| Formula | Symmetry | Method | Remark | Result | experiment |
|---|---|---|---|---|---|
| La2Pd2O7 | Fd-3m | r²SCAN | - | optical dielectric constant 8.70; ionic dielectric constant ε_ion 10.4; refraction index 2.95; birefringence 0.000; normal-incidence reflectance below the band gap 0.244; electronic contribution to the polarizability 24.9 Å³ per formula unit | - |
| Mg2CdZn2S5 | I-4m2 | r²SCAN | - | optical dielectric constant 4.70; ionic dielectric constant ε_ion 3.04; refraction index 2.17; birefringence 0.017; normal-incidence reflectance below the band gap 0.136; electronic contribution to the polarizability 28.8 Å³ per formula unit | - |
| C4H6O6Zn | P21/c | HSE | - | optical dielectric constant 2.73; refraction index 1.65; birefringence 0.170; normal-incidence reflectance below the band gap 0.061; electronic contribution to the polarizability 12.9 Å³ per formula unit | - |
| LaTeCl | P4/nmm | HSE | - | optical dielectric constant 7.17; refraction index 2.68; birefringence 0.226; normal-incidence reflectance below the band gap 0.208; electronic contribution to the polarizability 13.7 Å³ per formula unit | - |
| CaMnTi(PO4)3 | Cc | HSE | - | optical dielectric constant 3.19; refraction index 1.78; birefringence 0.035; normal-incidence reflectance below the band gap 0.079; electronic contribution to the polarizability 23.2 Å³ per formula unit | - |
| Sc2SeS2 | Immm | HSE | - | optical dielectric constant 6.88; refraction index 2.62; birefringence 0.190; normal-incidence reflectance below the band gap 0.201; electronic contribution to the polarizability 18.0 Å³ per formula unit | - |
| NdTm3S6 | P2_1/m | r²SCAN | - | optical dielectric constant 6.34; ionic dielectric constant ε_ion 9.01; refraction index 2.52; birefringence 0.039; normal-incidence reflectance below the band gap 0.186; electronic contribution to the polarizability 35.0 Å³ per formula unit | - |
| Bi2WO4(TeO3)2 | C2/c | r2SCAN and r2SCAN+rVV10 | - | optical dielectric constant 5.33; ionic dielectric constant ε_ion 18.6; refraction index 2.31; birefringence 0.099; normal-incidence reflectance below the band gap 0.157; electronic contribution to the polarizability 30.0 Å³ per formula unit | - |
| ZnFe2(AsO4)2(OH)2 | P21/c | HSE | - | optical dielectric constant 3.61; refraction index 1.90; birefringence 0.037; normal-incidence reflectance below the band gap 0.096; electronic contribution to the polarizability 20.9 Å³ per formula unit | ZnFe2(AsO4)2(OH)2 (phase not stated): refractive index 1.94 (at 589 nm, only one index listed) |
| Mg2Ga2Se3S2 | P-3m1 | HSE | - | optical dielectric constant 5.72; refraction index 2.39; birefringence 0.094; normal-incidence reflectance below the band gap 0.168; electronic contribution to the polarizability 28.9 Å³ per formula unit | - |
| Ba2Mg7F18 | P-1 | HSE | - | optical dielectric constant 2.07; refraction index 1.44; birefringence 0.008; normal-incidence reflectance below the band gap 0.032; electronic contribution to the polarizability 20.6 Å³ per formula unit | - |
| Bi3InSn2Se8 | C2/m | r2SCAN and r2SCAN+rVV10 | - | optical dielectric constant 15.2; ionic dielectric constant ε_ion 37.6; refraction index 3.90; birefringence 0.649; normal-incidence reflectance below the band gap 0.350; electronic contribution to the polarizability 78.0 Å³ per formula unit | - |
| CsBF4 | Pnma | HSE | - | optical dielectric constant 1.86; refraction index 1.36; birefringence 0.005; normal-incidence reflectance below the band gap 0.024; electronic contribution to the polarizability 5.64 Å³ per formula unit | refractive index 1.35 (orthorhombic, at 589.6 nm) |
| Ba2La2Se5 | Cmce | r2SCAN and r2SCAN+rVV10 | - | optical dielectric constant 6.48; ionic dielectric constant ε_ion 10.7; refraction index 2.55; birefringence 0.120; normal-incidence reflectance below the band gap 0.190; electronic contribution to the polarizability 41.9 Å³ per formula unit | - |
| Cs2Pd3S4 | Fmmm | r2SCAN and r2SCAN+rVV10 | - | optical dielectric constant 6.04; ionic dielectric constant ε_ion 2.60; refraction index 2.46; birefringence 0.535; normal-incidence reflectance below the band gap 0.178; electronic contribution to the polarizability 34.9 Å³ per formula unit | - |
| rhombohedral K2Sn2O3 | - | HSE | - | optical dielectric constant 4.38; refraction index 2.09; birefringence 0.171; normal-incidence reflectance below the band gap 0.125; electronic contribution to the polarizability 18.8 Å³ per formula unit | - |
| CaAl6(SO4)4(OH)12 | R-3m | r2SCAN and r2SCAN+rVV10 | - | optical dielectric constant 2.56; ionic dielectric constant ε_ion 4.00; refraction index 1.60; birefringence 0.019; normal-incidence reflectance below the band gap 0.053; electronic contribution to the polarizability 37.5 Å³ per formula unit | - |
| MgCdSeS | P3m1 | HSE | - | optical dielectric constant 4.66; refraction index 2.16; birefringence 0.025; normal-incidence reflectance below the band gap 0.135; electronic contribution to the polarizability 13.4 Å³ per formula unit | - |
| CdZnSe2 | P-4m2 | HSE | - | optical dielectric constant 6.09; refraction index 2.47; birefringence 0.014; normal-incidence reflectance below the band gap 0.179; electronic contribution to the polarizability 15.2 Å³ per formula unit | - |
| Rb2WO4 | C2/m | HSE | - | optical dielectric constant 2.49; refraction index 1.58; birefringence 0.012; normal-incidence reflectance below the band gap 0.050; electronic contribution to the polarizability 11.3 Å³ per formula unit | - |
| double perovskite Cs2NaCeCl6 | - | r2SCAN+U and HSE06 | has imaginary modes | optical dielectric constant 2.58; refraction index 1.61; birefringence 0.000; normal-incidence reflectance below the band gap 0.054; electronic contribution to the polarizability 27.1 Å³ per formula unit; maximum polar-mode LO frequency ω_LO 282 1/cm | - |
| Ag2GeTe2S | Cmc2_1 | r2SCAN and r2SCAN+rVV10 | - | optical dielectric constant 12.0; ionic dielectric constant ε_ion 3.42; refraction index 3.46; birefringence 0.268; normal-incidence reflectance below the band gap 0.304; electronic contribution to the polarizability 30.8 Å³ per formula unit | - |
| CaAgSeF | P4/nmm | r²SCAN | - | optical dielectric constant 5.44; ionic dielectric constant ε_ion 13.8; refraction index 2.33; birefringence 0.249; normal-incidence reflectance below the band gap 0.160; electronic contribution to the polarizability 10.5 Å³ per formula unit | - |
| rhombohedral Cs4PbBr6 | - | HSE | - | optical dielectric constant 2.98; refraction index 1.73; birefringence 0.011; normal-incidence reflectance below the band gap 0.071; electronic contribution to the polarizability 43.6 Å³ per formula unit | - |
| LaMgAuP2 | P3m1 | r²SCAN | - | optical dielectric constant 13.8; ionic dielectric constant ε_ion 9.23; refraction index 3.72; birefringence 0.121; normal-incidence reflectance below the band gap 0.332; electronic contribution to the polarizability 21.1 Å³ per formula unit | - |
| PuH2CP2O6 | C2/m | r2SCAN and HSE06 | - | optical dielectric constant 3.27; ionic dielectric constant ε_ion 4.92; refraction index 1.81; birefringence 0.146; normal-incidence reflectance below the band gap 0.083; electronic contribution to the polarizability 14.4 Å³ per formula unit | - |
| LaBiO2S | P3m1 | r²SCAN | - | optical dielectric constant 6.59; ionic dielectric constant ε_ion 28.8; refraction index 2.57; birefringence 0.006; normal-incidence reflectance below the band gap 0.193; electronic contribution to the polarizability 14.9 Å³ per formula unit | - |
| Ba2Ca2BiAsO | I4mm | HSE | - | optical dielectric constant 7.82; refraction index 2.80; birefringence 0.248; normal-incidence reflectance below the band gap 0.224; electronic contribution to the polarizability 33.5 Å³ per formula unit | - |
| LuScO3 | P6_3cm | r²SCAN | - | optical dielectric constant 4.05; ionic dielectric constant ε_ion 11.8; refraction index 2.01; birefringence 0.060; normal-incidence reflectance below the band gap 0.113; electronic contribution to the polarizability 7.77 Å³ per formula unit | - |
| K2Fe2O(AsO4)2 | Pnma | r2SCAN+U and HSE06 | - | optical dielectric constant 3.13; ionic dielectric constant ε_ion 7.58; refraction index 1.77; birefringence 0.150; normal-incidence reflectance below the band gap 0.077; electronic contribution to the polarizability 21.9 Å³ per formula unit | - |
| Sr2AgGaF8 | C2/m | HSE | - | optical dielectric constant 2.18; refraction index 1.48; birefringence 0.036; normal-incidence reflectance below the band gap 0.037; electronic contribution to the polarizability 12.5 Å³ per formula unit | - |
| skutterudite CeFe4P12 | - | r²SCAN | - | optical dielectric constant 22.6; ionic dielectric constant ε_ion 15.1; refraction index 4.75; birefringence 0.000; normal-incidence reflectance below the band gap 0.425; electronic contribution to the polarizability 49.0 Å³ per formula unit | electronic permittivity 32 (filled skutterudite, cubic, single crystal, infrared reflectance with Kramers-Kronig analysis) |